DFT results

* trigonal gold copper iodide AuCu<sub>5</sub>I<sub>6</sub> (P3m1): DFT (LDA) volume 26.9 Å³/atom
* monoclinic ordered Sc<sub>0.5</sub>Al<sub>0.5</sub>N (Cm), +3% uniaxial strain parallel to [001]: DFT (r2SCAN) volume 12.3 Å³/atom
* orthorhombic intermetallic MgNiZn (Imma), -1.5% uniaxial strain parallel to [100]: SevenNet-l3i5 (machine-learned potential) volume 14.5 Å³/atom
* orthorhombic Co<sub>2</sub>NiPt<sub>2</sub>CuAl<sub>6</sub> (Pmm2), +0.8% uniaxial strain parallel to [001]: MACE-MPA-0 (machine-learned potential) volume 13.0 Å³/atom
* YScIn2Al2N6 (P3m1), +1% uniaxial strain along [0001]: PET-OMAD-S+D3(BJ) (machine-learned potential) volume 11.0 Å³/atom
* orthorhombic ordered Sn<sub>0.5</sub>Si<sub>0.5</sub>O<sub>2</sub> (Cmmm), biaxially strained by -1.5% in the (001) plane: DFT (LDA) volume 9.4 Å³/atom
* rhombohedral ordered In<sub>0.25</sub>Ga<sub>0.25</sub>Al<sub>0.5</sub>P (R3m), biaxially strained by -1% in the (0001) plane: PET-OMAD-S (machine-learned potential) volume 21.2 Å³/atom
* rutile GeO2 (P42/mnm), +0.75% uniaxial strain along [001]: DFT (LDA) volume 9.1 Å³/atom [experimental value: unstrained GeO2 (P42/mnm): volume = 9.22 Å³/atom (diffraction)]